Simulation summary

Calculations on a 2D sheet of rhombohedral PtPd₂Te₃Se₃ in R3 (1 layer) with rVV10 (remark: doubtful) yield a VBM depth below vacuum of 4.82 eV.

With rev-vdW-DF2, we obtain for a neutral native hafnium interstitial (Hfᵢ) in triclinic Hf₂Ta₂C₃ in P-1 (35-atom cell, from the pure elements) (remark: doubtful: it includes the strain energy of another functional's geometry) a ΔEf of 7.60 eV.

Calculations on neutral gallium on the antimony site (Ga_Sb) (next to 4 In) in triclinic In₃GaPSb₃ in P1 (32-atom cell) with GGA-PBEsol yield a calculated electronic gap between occupied and empty levels of 0.000 eV.

Calculations on a (001) slab of monoclinic InTaO₄ in C2/m (19.9 Å film) with HSE06 yield a calculated direct band gap of 4.492 eV.

With r²SCAN, we obtain for triclinic MoW₂FeS₄ in P-1 a mass density of 7.891 g/cm^3, a mean nearest-neighbour distance of 2.410 Å, a lattice constant a of 6.486 Å, a b-axis lattice constant of 6.509 Å, a unit-cell parameter c of 6.555 Å and an average distance d_avg from Mo to the 9 nearest atoms of 2.591 Å.

Calculations on the (110) surface of La5Zn4Al in P4/mmm (10.4 Å film) with HSE12 yield a density of states within about 0.2 eV of the Fermi energy of 0.646 states/eV per atom.

Calculations on a neutral native calcium interstitial (Caᵢ) in tetragonal Ba₂Ca₂PBiO in I4mm (35-atom cell) with HSE06 (remark: doubtful: the moment doesn't fit the electron count, so bands are partly filled on this k-mesh) yield a calculated widest DOS gap near the Fermi level EF of 0.703 eV, a calculated electronic gap between occupied and empty levels of 0.000 eV, a net spin magnetization integrated over the cell of 1.5 μB and a largest single-site spin moment (m_max) of 0.115 μB.

Calculations on a (11-20) slab of hexagonal YSeF in P6₃/mmc (3.9 Å film) with rev-vdW-DF2 yield a conduction band minimum below the vacuum level of 5.25 eV.

Calculations on orthorhombic SrCa₃Au₈Al₄ in Imm2 with PET-OMat-S (machine-learned potential) yield a K0 of 49 GPa.

With r²SCAN, we obtain for a (010) slab of monoclinic Y₆CSe₅ in C2/m (17.8 Å film) a mean nearest-neighbour distance of 2.655 Å, a slab thickness between the outermost nuclei of 16.27 Å and a shortest interatomic distance d_min of 2.407 Å.

With GGA-PBEsol, we obtain for Ga substituting for Sn in HgSnSe in P3m1 (1 in 9) a calculated electronic gap between occupied and empty levels of 0.000 eV.

With MACE-MPA-0 (machine-learned potential), we obtain for In4Al2B2SbAs7 in Cm a formation enthalpy of -0.02 eV/atom.

Calculations on monoclinic Sc₂Zr₂Se₅S in Pm with HSE06 yield a formation enthalpy of -1.73 eV/atom.

With GGA-PBEsol, we obtain for the (110) surface of Cu2HgSiSe2Te2 in Fmm2 (11.8 Å film) (remark: doubtful: so small a gap may close between the k-points) a calculated band-gap energy of 0.03 eV.

With r²SCAN, we obtain for the (100) surface of CrFeCo2 in I-4m2 (3.5 Å film) a net spin moment of 2.70 μB per atom.

Calculations on Zn substituting for Ag in AgNi2AsO6 in R3 (1 in 4) with r²SCAN yield a ΔE_sub of -3.27 eV.

With HSE06, we obtain for a thin (001)-oriented layer of BaMgAg (about 9 Å thick (on the ordered crystal's own axes), with Ca for the outermost Ba) a vacuum work function of 2.81 eV.

Calculations on tetragonal NbAu₆Ni in P4/mmm with LDA yield a net spin moment of 0.00 μB per atom.

Calculations on a (11-20) slab of hexagonal Ru₂IrCo in P-6m2 (4.0 Å film) with GGA-PBEsol yield a surface energy γ of 3.36 J/m2.

With MVS, we obtain for a (0001) slab of hexagonal PuCl₃ in P6₃/m (6.2 Å film) a net spin moment of 1.25 μB per atom.

With GGA-PBEsol, we obtain for a neutral Ge vacancy (site 10 of 13) in SnGe13C2 in Cm (48-atom cell, from the pure elements) a ΔEf of -1.35 eV.

With vdW-DF-cx, we obtain for tetragonal CdSe in P4₂/mnm a V/N of 30.3 Å3/atom. Measurements on CdSe (P63mc) find a volume of 28.05 Å³/atom (diffraction).

With rev-vdW-DF2, we obtain for rhombohedral Sc₂GeSe₄ in R3m a calculated electronic gap between occupied and empty levels of 0.000 eV.

With r²SCAN+rVV10, we obtain for the (10-11) surface of BaBi2O6 in P-31m (14.8 Å film) a surface energy γ of 0.82 J/m2.